{"compound": "Zn6SnO8", "space_group": "No. 225", "method": "LC-ωPBE", "computed band gap [eV]": 8.14}
{"compound": "ZnAl2SeTe3", "space_group": "No. 1", "method": "RS-DDH", "computed band gap [eV]": 2.52}
{"compound": "α-GeTe", "space_group": "No. 160", "method": "HSE", "computed band gap [eV]": 0.75, "experiment": "optical gap = 0.8 eV (crystalline, approximate absorption edge, probably Burstein-shifted above the true gap)"}
{"compound": "MgSc2GeO6", "space_group": "No. 164", "system": "-0.8% biaxial strain in the (0001) plane", "method": "r²SCAN", "computed band gap [eV]": 0.21}
{"compound": "Fe4GaZn", "space_group": "No. 2", "method": "PBEsol+DMFT", "computed band gap [eV]": 0.00}
{"compound": "Pt", "system": "+2% uniaxial strain along [001]", "method": "HSE", "computed band gap [eV]": 0.00, "experiment": "unstrained Pt (Fm-3m): band gap = 0 eV (a metal, no gap)"}
{"compound": "LaIrH6", "space_group": "R-3m", "system": "+2.4% biaxial strain in the (11-20) plane", "method": "vdW-DF3-opt1", "computed band gap [eV]": 2.23}
{"compound": "In4GaAs5", "space_group": "I-4", "method": "TASK", "computed band gap [eV]": 0.69, "experiment": "In0.8Ga0.2As (alloy, zinc blende, F-43m): band gap = 0.51 eV (film, 300 K, photoluminescence)"}
{"compound": "SnGeSi6", "space_group": "No. 111", "system": "-2.4% biaxial strain in the (001) plane", "method": "GGA-PBEsol", "computed band gap [eV]": 0.00}
{"compound": "IrRhPt10", "space_group": "I4/mmm", "system": "+3% biaxial strain in the (001) plane", "method": "GGA-PBEsol", "computed band gap [eV]": 0.00}
{"compound": "Ca2HgF6", "space_group": "Immm", "system": "+2.4% biaxial strain in the (001) plane, other dimensions held", "method": "DD-RSH-CAM", "computed band gap [eV]": 8.58}
{"compound": "Ag4LiI5", "space_group": "No. 166", "method": "HSE", "computed band gap [eV]": 2.21}
{"compound": "Pd2CuSn4", "space_group": "R-3m", "system": "+1.6% biaxial strain in the (10-10) plane", "method": "N12", "computed band gap [eV]": 0.00}
{"compound": "Ga3Al2BAs6", "space_group": "No. 156", "method": "evGW0@r2SCAN", "computed band gap [eV]": 0.79}
{"compound": "scheelite-type YVO4", "space_group": "I41/a", "system": "-2% uniaxial strain along [001]", "method": "TASK", "computed band gap [eV]": 3.52, "experiment": "unstrained YVO4 (I41/amd): band gap = 3.8 eV"}
{"compound": "Zn3WN4", "space_group": "I-42m", "system": "-2% biaxial strain in the (100) plane", "method": "GGA-PBEsol", "computed band gap [eV]": 2.01, "experiment": "unstrained Zn3WN4 (Pmn21): band gap = 4.0 eV (powder, diffuse reflectance)"}
{"compound": "PbZrO3", "space_group": "No. 11", "method": "HSE", "computed band gap [eV]": 3.87}
{"compound": "CsK2P", "space_group": "Fm-3m", "system": "on the lattice of RbK2P", "method": "HSEsol", "computed band gap [eV]": 2.08}
{"compound": "Ba3La", "space_group": "No. 65", "method": "HSE", "computed band gap [eV]": 0.00}
{"compound": "Mo6PtIr", "space_group": "No. 200", "method": "HSE", "computed band gap [eV]": 0.00}
{"compound": "Pb4CdS3Se2", "space_group": "No. 160", "method": "AM05", "computed band gap [eV]": 0.43}
{"compound": "Be2Si2Bi3Sb", "space_group": "No. 5", "method": "HSE", "computed band gap [eV]": 0.74}
{"compound": "Ca2Zn3CdSe4Te2", "space_group": "P1", "method": "GGA-PBEsol", "computed band gap [eV]": 1.38}
{"compound": "Zr2VC", "space_group": "No. 187", "system": "on the lattice of Zr2TiC", "method": "DFT-LDA", "computed band gap [eV]": 0.00}